DFT results

With N12, we obtain for ZrTiNi2Si2 [P-4m2] a K0 of 168 GPa. Calculations on Fe2Ir4Cu3 [C2/m] with PET-OMat-S (machine-learned potential) yield a K0 of 123 GPa. With HSE06 hybrid DFT, we obtain for PdCuSn4 [P4/mmm] (on the lattice of PdAgSn4) a K0 of 53 GPa. With DFT (PBEsol), we obtain for Ca4RhAg3 [R-3m] a K0 of 49 GPa. Calculations on CuCo2GaTe4 [I-42m] with MACE-MPA-0 (machine-learned potential) (remark: not the ground state) yield a K0 of 43 GPa. With PET-OMat-S (machine-learned potential), we obtain for HfZr4In [P4/mmm] a K0 of 86 GPa. With r2SCAN meta-GGA, we obtain for Ti2Rh2CoCuAl2 [P-4m2] a K0 of 183 GPa. With DFT (PBEsol), we obtain for HfZrZn12In2 [I4/mmm] a K0 of 86 GPa. Calculations on TiRuRhB [F-43m] with DFT (PBEsol) yield a K0 of 272 GPa. With SevenNet-l3i5 (machine-learned potential), we obtain for CaBi2TiO6 [R3] a K0 of 78 GPa. With SevenNet-l3i5 (machine-learned potential), we obtain for Ta3Co4Ge4 [Immm] a K0 of 206 GPa. With DFT (PBEsol), we obtain for Pt3PdFe4 [P4mm] a K0 of 223 GPa. With MACE-MPA-0 (machine-learned potential), we obtain for LaCuAl4Ge2 [R-3m] a K0 of 80 GPa. Calculations on Lu6TeO12 [R-3] (on the lattice of Bi6TeO12) with r2SCAN meta-GGA yield a K0 of 62 GPa. Calculations on Ti2MnCdC [P4/mmm] with SevenNet-l3i5 (machine-learned potential) yield a K0 of 144 GPa. With HSE06 hybrid DFT, we obtain for BaMoO4 [I41/amd] a K0 of 53 GPa. When BaMoO4 (scheelite, I41/a) is measured, the bulk modulus is 56 GPa (high-pressure synchrotron powder X-ray diffraction).